First-principles data

Measurements on Mo3Si (Pm-3n) find a = 4.888 Å (A15). We ran HSE06+D3 on A15 Mo3Si and found that its unit-cell edge length a is 4.796 Å.
In experiments on Au3Ho (Pmmn), a = 4.966, b = 6.06, c = 5.086 Å (diffraction, on the paper's own axes). When Au3Ho [Pmmn] is calculated with PBE, the unit-cell edge length a is 5.030 Å, the length of lattice vector b is 6.175 Å and the c is 5.146 Å.